{"compound": "zirconium chloronitride", "space_group": "#166", "method": "DD-r²SCANH with spin-orbit coupling", "calculated Eg [eV]": 3.3, "measured": "band gap = 2.5 eV"}
{"compound": "V2Be2CN2", "space_group": "#166", "method": "r²SCAN+rVV10", "calculated Eg [eV]": 0.0}
{"compound": "Pb(AsF6)F3", "space_group": "C2/c", "method": "hybrid DFT (HSE06)", "calculated Eg [eV]": 4.4}
{"compound": "SrMnTc2O6", "space_group": "#26", "method": "r²SCAN+U", "calculated Eg [eV]": 1.3}
{"compound": "K2BaSbH", "space_group": "#123", "method": "HSEsol", "calculated Eg [eV]": 1.0}
{"compound": "Ni4CoO8", "space_group": "#12", "method": "r²SCAN+U", "calculated Eg [eV]": 1.0}
{"compound": "rutile MnF2", "space_group": "P42/mnm", "method": "r²SCAN+U+rVV10", "calculated Eg [eV]": 3.6, "measured": "band gap = 9.0 eV (rutile)"}
{"compound": "AgAuF6", "space_group": "R-3", "method": "hybrid DFT (HSE06)", "calculated Eg [eV]": 1.4}
{"compound": "BaZn2Ge2", "space_group": "#139", "method": "DFT (r2SCAN)", "calculated Eg [eV]": 0.0}
{"compound": "Ca2Zr3O8", "space_group": "#166", "method": "hybrid DFT (HSE06)", "calculated Eg [eV]": 5.4}
{"compound": "As2SeS2", "space_group": "#8", "method": "hybrid DFT (HSE06)", "calculated Eg [eV]": 1.9, "measured": "As2SeS2 (amorphous): optical gap = 2.1 eV"}
{"compound": "BiCu2In3Te4", "space_group": "#119", "method": "hybrid DFT (HSE06)", "calculated Eg [eV]": 0.3}